{"formula": "ZrTa2TiB4", "sg": "Pmm2, no. 25", "xc": "r2SCAN meta-GGA", "density [g/cm³]": 9.719, "mean distance to the nearest neighbour [Å]": 2.132, "lattice constant a [Å]": 3.127, "lattice constant b [Å]": 3.337, "lattice constant c [Å]": 8.910, "mean distance from the Ti site to its 7 nearest neighbours [Å]": 2.423}
{"formula": "BaCaCuAg", "sg": "Amm2", "xc": "PET-OMAD-S (machine-learned potential)", "shear modulus (Hill average) [GPa]": 13.14, "Young's modulus (Hill average) [GPa]": 34.31, "Poisson's ratio (Hill average)": 0.305, "longitudinal speed of sound in a polycrystal [km/s]": 3.028, "transverse speed of sound in a polycrystal [km/s]": 1.602, "elastic Debye temperature [K]": 175.0}
{"formula": "dimagnesium carbide (Mg2C)", "sg": "Fm-3m, no. 225", "xc": "vdW-DF-cx", "volume [Å³ per atom]": 13.8}
{"formula": "scandium niobate (ScNbO4)", "sg": "C2/m, no. 12", "xc": "PET-OMAD-S (machine-learned potential)", "bulk modulus [GPa]": 156}
{"formula": "Zn3Ga5", "sg": "R-3m", "xc": "MACE-MPA-0 (machine-learned potential)", "formation energy [eV per atom]": 0.03}
{"formula": "BaAg4Sb2", "sg": "R-3m, no. 166", "xc": "HSE06 hybrid DFT", "formation energy [eV per atom]": -0.43}
{"formula": "RbKLiRhH6", "sg": "P3m1, no. 156", "xc": "r²SCAN+D3(BJ)-ATM+SOC", "volume [Å³ per atom]": 14.1}
{"formula": "Hf3TiRh2", "sg": "P4mm", "case": "-1.5% biaxial strain in the (001) plane", "xc": "SCAN", "density of states within about 0.2 eV of the Fermi level [states/eV per atom]": 0.557, "energy relative to the unstrained cell [meV/atom]": 5.080, "mean in-plane stress, positive in tension [GPa]": -3.465}
{"formula": "TaZr3Ti2N6", "sg": "P-3m1, no. 164", "xc": "PET-OMat-S (machine-learned potential)", "formation energy [eV per atom]": -1.63}
{"formula": "ZrTi5N6", "sg": "P-3m1, no. 164", "xc": "r2SCAN meta-GGA", "lattice constant a [Å]": 3.036, "lattice constant c [Å]": 14.88, "density [g/cm³]": 5.793, "mean distance to the nearest neighbour [Å]": 2.135}
{"formula": "C2HgN2", "sg": "I-42d, no. 122", "case": "P = 1 GPa", "xc": "DFT-LDA", "volume [Å³ per atom]": 17.7, "measured": "C2HgN2 (I-42d) at ambient pressure: volume 20.90 Å³/atom (diffraction)"}
{"formula": "V5TaIr2", "sg": "P-4m2, no. 115", "xc": "SevenNet-l3i5 (machine-learned potential)", "remark": "without LO-TO splitting", "highest zone-center phonon [cm⁻¹]": 278}
{"formula": "Cd2LaZn3", "sg": "P6/mmm, no. 191", "xc": "DFT (PBEsol)", "bulk modulus [GPa]": 74}
{"formula": "TaNiCu4", "sg": "F-43m, no. 216", "xc": "r2SCAN meta-GGA", "lattice constant a [Å]": 6.655, "density [g/cm³]": 11.13, "mean distance to the nearest neighbour [Å]": 2.482, "mean distance from Cu to its 6 nearest neighbours [Å]": 2.353}
{"formula": "beta-tungsten", "case": "+0.5% uniaxial strain parallel to [110]", "xc": "EAM (force field)", "lowest optical phonon at the zone centre (negative if imaginary) [cm⁻¹]": 90.93}
{"formula": "Co2Zn2Ge", "sg": "P-3m1, no. 164", "xc": "DFT-LDA", "density of states within about 0.2 eV of the Fermi level [states/eV per atom]": 0.601}
{"formula": "SrCu3O4", "sg": "Cmmm, no. 65", "xc": "MACE-MPA-0 (machine-learned potential)", "volume [Å³ per atom]": 13.8}
{"formula": "BaPtN", "sg": "P42/mmc", "xc": "r2SCAN meta-GGA", "formation energy [eV per atom]": -0.77}
{"formula": "Nb5Hf", "sg": "C2/m, no. 12", "case": "-1% uniaxial strain parallel to [100]", "xc": "r2SCAN meta-GGA", "remark": "without LO-TO splitting", "highest zone-center phonon [cm⁻¹]": 195}
{"formula": "AgAl4", "sg": "C2/m, no. 12", "xc": "PET-MAD-S 1.6 (machine-learned potential)", "volume [Å³ per atom]": 16.2}
{"formula": "YSc3Cu4Si4", "sg": "C2/m", "xc": "PET-OMat-S (machine-learned potential)", "elastic Debye temperature [K]": 470.6}
{"formula": "Cd3GeI8", "sg": "R-3m", "xc": "r²SCAN+rVV10", "calculated band gap [eV]": 1.97}
{"formula": "CaAl2B2O7", "sg": "R32, no. 155", "case": "P = 4 GPa", "xc": "DFT (PBEsol)", "remark": "without LO-TO splitting", "highest zone-center phonon [cm⁻¹]": 1300}
{"formula": "Rb2Mg2PBi", "sg": "P4mm", "xc": "r²SCAN+D4", "hole mass (harmonic mean over directions) [m_e]": 0.503}
{"formula": "SnCdSeTe", "sg": "P4mm", "xc": "HSE06 hybrid DFT", "calculated band gap [eV]": 0.00}
{"formula": "Tl2ICl", "sg": "Amm2", "case": "+1% biaxial strain in the (001) plane", "xc": "TASK", "calculated smallest direct gap [eV]": 3.385}
{"formula": "Cu2GeO2", "sg": "C2/c", "xc": "HSE06 hybrid DFT", "calculated band gap [eV]": 2.25}
{"formula": "monoclinic tungsten(VI) oxide", "sg": "P21/c, no. 14", "case": "+3% uniaxial strain parallel to [010]", "xc": "r2SCAN meta-GGA", "volume [Å³ per atom]": 13.5, "measured": "unstrained WO3 (P21/c): volume 13.24 Å³/atom (diffraction)"}
{"formula": "AgSbSe", "sg": "C2/m, no. 12", "case": "same cell size and shape as AgSbTe", "xc": "PET-OMat-S (machine-learned potential)", "remark": "doubtful: a control may not isolate what it is meant to, or may not be quite as described", "lowest optical phonon at the zone centre (negative if imaginary) [cm⁻¹]": 14.62}
{"formula": "CaCdSn3O8", "sg": "Cm, no. 8", "case": "same cell size and shape as SrCaSn3O8", "xc": "r2SCAN meta-GGA", "calculated band gap [eV]": 2.31}
{"formula": "Ga2S5", "sg": "I4/m, no. 87", "xc": "PET-MAD-S 1.6+D3(BJ) (machine-learned potential)", "shear modulus (Hill average) [GPa]": 31.79, "Young's modulus (Hill average) [GPa]": 73.63, "elastic constant C11 [GPa]": 80.10, "elastic constant C12 [GPa]": -6.73, "elastic constant C13 [GPa]": 18.33, "elastic constant C33 [GPa]": 121.1}
{"formula": "Ag2AlGaS2Te2", "sg": "P1, no. 1", "xc": "PET-MAD-S 1.6 (machine-learned potential)", "volume [Å³ per atom]": 25.7}